ScIr2Al (Fm-3m) was studied in PET-MAD-S 1.6 (machine-learned potential), where its cell volume per atom equals 15 A^3/atom.
Within PET-OMAD-S (machine-learned potential), Sr2Cu2SiGe3 (Amm2) is found to have a bulk modulus of 66 GPa.
Within PET-MAD-S 1.6 (machine-learned potential), ZrTi6Sn4 (R-3m) ((0001) in-plane biaxial strain of +2%) is found to have a total energy per atom referenced to zero strain of 10.53 meV atom⁻¹ and a ⟨σ∥⟩ (tension positive) of 4.181 GPa.
Within r2SCAN, NaSn2As2 (R-3m) is found to have a formation energy per atom of -0.3 eV atom⁻¹.
Within vdW-DF3-opt1, La3Zn2Hg4 (C2/m) is found to have a D(E) averaged from about 0.2 eV below to about 0.2 eV above EF of 0.740 states/eV per atom.
Experimentally, C7H8N4S (P21) at ambient pressure has a volume of 10.49 Å³/atom (296 K, diffraction). C7H8N4S (P21) (2 GPa) was studied in HSE06+D3, where its cell volume per atom equals 9 A^3/atom.
Within PBEsol, Sr2ZrO2Se2 (I4/mmm) is found to have a transverse elastic wave velocity in the polycrystal of 3.053 km s⁻¹ and a Debye temperature from elastic constants of 371.0 K.
Within PET-OMat-S (machine-learned potential), TaNb5W4Al2 (I4mm) is found to have an isotropic shear modulus μ (Hill approximation) of 66.49 GPa, a VRH Young's modulus of 178.8 GPa, a C11 of 300.6 GPa, a C12 of 139.1 GPa, a C13 of 143.1 GPa and a C33 of 273.9 GPa.